compound; symmetry; experiment; functional; remark; result
cubic strontium titanate; -; band gap 3.3 eV (perovskite); PBEsol0; -; calculated band gap 3.92 eV
K2SeBr6; Fm-3m; -; GGA-PBE; doubtful; hole mass (harmonic mean over directions) 1.166 m_e